Simulation summary

## RbHgSbSe3 (space group P21/c), (001) surface, 8.4 Å film
HISS results
theoretical minimum direct band gap: 2.710 eV

## Hg2Cd2MgTe5 (space group Imm2, #44)
r²SCAN results
theoretical minimum direct band gap: 0.697 eV

## KRbSe5(010) (space group Cm, #8), 8.4 Å film
HISS results
theoretical minimum direct band gap: 2.037 eV

## In3Ga2AsSb4 (space group Cm), (010) surface, 4.4 Å film
HSE06 results
theoretical minimum direct band gap: 1.889 eV

## ilmenite TiSnO3, ultrathin sheet, 2 layers
GW (G0W0@PBEsol) results
theoretical minimum direct band gap: 3.817 eV

## ordered Sc0.5Al0.5N(11-20) (space group P3m1, #156), 5.0 Å film
optB88-vdW results
theoretical minimum direct band gap: 1.880 eV

## ordered MoS1.5Te0.5 (space group P2/m, #10), ultrathin sheet, 1 layer
N12-SX results
theoretical minimum direct band gap: 2.086 eV

## NbLi2O3 (space group C2/m, #12)
HSE12+SOC results
theoretical minimum direct band gap: 2.563 eV
direction-averaged hole mass mh (harmonic mean): 1.904 mₑ

## Pb3SSeTe(110) (space group P2_1/m, #11), 7.7 Å film
HSE06 results
theoretical minimum direct band gap: 1.926 eV

## LaRbSe2(11-20) (space group R-3m, #166), 13.2 Å film
HSEsol results
theoretical minimum direct band gap: 2.783 eV

## tetragonal NbYO4(101) (space group I4_1/a, #88), 9.3 Å film
vdW-DF2 results
remark: doubtful: the cells may differ in a second way, such as a distortion that only some of them made, so their differences needn't come from the stated change
theoretical minimum direct band gap: 3.624 eV
experimental value: bulk NbYO4 (C2/c): band gap = 4.1 eV

## ordered Cs0.2Rb0.8F(100) (space group C2/m, #12), 5.8 Å film
r²SCAN results
theoretical minimum direct band gap: 4.235 eV

## InAs(001) (space group P4_2/mnm, #136), 4.3 Å film
HSEsol results
theoretical minimum direct band gap: 2.314 eV
experimental value: bulk InAs (F-43m): band gap = 0.36 eV

## AgF2 (space group Pbcn), (010) surface, 5.3 Å film
AM05 results
theoretical minimum direct band gap: 0.286 eV
experimental value: bulk AgF2 (alpha-AgF2, Pbca): band gap = 2.2 eV (ceramic, spectroscopic ellipsometry)

## SnAg2Te3(110) (space group Cmc2_1, #36), 13.5 Å film
HSE06 results
theoretical minimum direct band gap: 1.210 eV

## Ga2In2Se3Te (space group Pm, #6), ultrathin sheet, 3 layers
vdW-DF results
theoretical minimum direct band gap: 0.549 eV

## SrSbO2Cl (space group P21/m), (010) surface, 6.2 Å film
r²SCAN+rVV10 results
theoretical minimum direct band gap: 3.797 eV

## CsPSSe2(110) (space group Immm, #71), 22.7 Å film
HSE06 results
theoretical minimum direct band gap: 2.487 eV

## MoSSe (space group Pnnm, #58), ultrathin sheet, 3 layers
r²SCAN+rVV10 results
theoretical minimum direct band gap: 1.619 eV

## TiRb2Br4I2 (space group C2/m, #12)
PBEsol results
theoretical minimum direct band gap: 1.134 eV

## As2Se3 (space group P-3m1, #164), ultrathin sheet, 2 layers
GLLB-SC results
theoretical minimum direct band gap: 1.321 eV
experimental value: bulk As2Se3 (phase not stated): smallest direct gap = 2.2 eV (single crystal, optical absorption and photoconduction)

## ZrTeHI (space group R3m, #160)
HISS results
theoretical minimum direct band gap: 2.627 eV
direction-averaged hole mass mh (harmonic mean): 0.578 mₑ

## KAsF6(11-20) (space group R-3m, #166), 11.2 Å film
WC results
theoretical minimum direct band gap: 4.462 eV

## HgCsBrI2 (space group P2_1/m, #11)
HSE06 results
theoretical minimum direct band gap: 3.268 eV

## MgCN2(10-10) (space group R-3m, #166), 4.7 Å film
HSE06 results
theoretical minimum direct band gap: 1.008 eV

## InCd2CuSe4(010) (space group Cm, #8), 10.5 Å film
HSE06 results
theoretical minimum direct band gap: 1.420 eV
experimental value: bulk InCd2CuSe4 (alloy, F-43m): band gap = 1.05 eV

## TaRhO4(001) (space group P2/c, #13), 5.1 Å film
PBEsol results
remark: doubtful: the gap is so narrow that the bands may be crossed or inverted
theoretical minimum direct band gap: 0.505 eV

## Hf3S3Se2Te (space group R3)
r²SCAN+rVV10 results
theoretical minimum direct band gap: 1.576 eV

## BiSr2RbO5(100) (space group Immm, #71), 8.5 Å film
HSE06 results
theoretical minimum direct band gap: 2.766 eV

## SnPbSSe (space group Cm, #8)
GAM results
theoretical minimum direct band gap: 0.930 eV

## ordered CuTe0.5Se1.5(010) (space group Cc, #9), 11.4 Å film
HSE06 results
theoretical minimum direct band gap: 1.527 eV

## Pb2MgSSe2(010) (space group Imm2, #44), 8.8 Å film
PBEsol results
theoretical minimum direct band gap: 1.110 eV